Calculated properties

Within PBEsol, Tl2ClBr in P4/mmm is found to have a cell volume per atom of 33 Å³ per atom.
BiCu6Ga in P-6m2 (biaxially strained by -1% in the (0001) plane) was studied in PET-OMat-S (machine-learned potential), where its cell volume per atom equals 14 Å³ per atom.
GeBi2Te4 in I-4m2 was studied in PBEsol, where its cell volume per atom equals 33 Å³ per atom. As measured, GeBi2Te4 (R-3m) has a volume of 29.61 Å³/atom (diffraction).
wurtzite AlSb in P63mc (+1% biaxial strain in the (11-20) plane) was studied in PBEsol, where its cell volume per atom equals 30 Å³ per atom. As measured, unstrained AlSb (F-43m) has a volume of 28.86 Å³/atom (diffraction).
B2NP in Cmm2 (pressure: 3 GPa) was studied in GFN1-xTB (tight binding), where its cell volume per atom equals 12 Å³ per atom.
CsCl-type AuMg was studied in PBEsol, where its cell volume per atom equals 17 Å³ per atom. As measured, it has a volume of 17.48 Å³/atom (diffraction).
Within PET-OMat-S (machine-learned potential), Cu2CdSnTe4 in I-42m is found to have a cell volume per atom of 31 Å³ per atom.
Within vdW-DF-cx, Cl6Cs2LaNa in P4/mmm (P4/mmm atomic arrangement with 33% mixed pairs) is found to have a cell volume per atom of 34 Å³ per atom.
In4P3As in R3m (-2% biaxial strain in the (0001) plane) was studied in PET-OMAD-S (machine-learned potential), where its cell volume per atom equals 25 Å³ per atom.
ordered Ga0.4Al0.6Sb in C2 was studied in PBEsol, where its cell volume per atom equals 29 Å³ per atom.
SiC in Imm2 was studied in PBEsol, where its cell volume per atom equals 11 Å³ per atom. In experiments on SiC (R3m), the volume is 10.34 Å³/atom (diffraction).
AgGeN4Sc2 in P-6m2 was studied in PET-MAD-S 1.6 (machine-learned potential), where its cell volume per atom equals 13 Å³ per atom.
Within optB88-vdW, As2ClITe2 in P3m1 is found to have a cell volume per atom of 31 Å³ per atom.
Within LDA, PbSi11 in P3m1 is found to have a cell volume per atom of 21 Å³ per atom.
Within r²SCAN, TiSiC2 in R3m (+1% biaxial strain in the (0001) plane) is found to have a cell volume per atom of 12 Å³ per atom.
Within LDA, ordered Ge0.75Sn0.25 in P21/m is found to have a cell volume per atom of 24 Å³ per atom.
Within PET-OMat-S (machine-learned potential), CoO4SrY in I4mm is found to have a cell volume per atom of 12 Å³ per atom.
Within RPBE, Ni3RuSi8 in Cmmm is found to have a cell volume per atom of 14 Å³ per atom.
Within PBEsol, Fe9Pd2Pt in P4/mmm (biaxially strained by +1% in the (001) plane) is found to have a cell volume per atom of 13 Å³ per atom.
CoIrMo2 in P3m1 (biaxially strained by -0.5% in the (0001) plane) was studied in PBEsol, where its cell volume per atom equals 14 Å³ per atom.
ordered Sn0.375Ge0.375Si0.25 in P3m1 was studied in GFN1-xTB (tight binding), where its cell volume per atom equals 27 Å³ per atom.
Mg14SiPb in Amm2 was studied in SevenNet-l3i5 (machine-learned potential), where its cell volume per atom equals 23 Å³ per atom.
Within PBEsol, Sc2O3 in P-3m1 (+3.6% uniaxial strain along [11-20]) is found to have a cell volume per atom of 11 Å³ per atom. Measurements on unstrained Sc2O3 (Ia-3) find a volume of 11.89 Å³/atom (296 K, diffraction).
ordered Hf0.5Ti1.5N in Pmn21 (biaxially strained by -1.2% in the (001) plane) was studied in PET-OMAD-S (machine-learned potential), where its cell volume per atom equals 13 Å³ per atom.
Ba3S4Te3Zr2 in I4mm was studied in MACE-MPA-0 (machine-learned potential), where its cell volume per atom equals 32 Å³ per atom.
Within SevenNet-0 (machine-learned potential), ordered Hf0.25Zr0.75O2 in Amm2 (biaxially strained by -1% in the (001) plane) is found to have a cell volume per atom of 11 Å³ per atom.
wurtzite BAs in P63mc was studied in r²SCAN, where its cell volume per atom equals 14 Å³ per atom. Measurements on BAs (F-43m) find a volume of 13.63 Å³/atom (diffraction).
AlB3N4 in Imm2 was studied in GFN1-xTB (tight binding) (remark: doubtful: it relaxed to a cell whose proportions differ from the given one's by over 8%), where its cell volume per atom equals 12 Å³ per atom.
Within GFN1-xTB (tight binding), B3GaN2P2 in P3m1 is found to have a cell volume per atom of 11 Å³ per atom.
Within PBE, As2BaSrZn in P3m1 is found to have a cell volume per atom of 31 Å³ per atom.
O2PbSTi in Pmm2 was studied in MACE-MPA-0 (machine-learned potential) (remark: doubtful: it relaxed to a cell whose proportions differ from the given one's by over 8%), where its cell volume per atom equals 17 Å³ per atom.
rutile GeO2 in P42/mnm was studied in LDA, where its cell volume per atom equals 9 Å³ per atom. Experimentally, GeO2 (P42/mnm) has a volume of 9.23 Å³/atom (diffraction).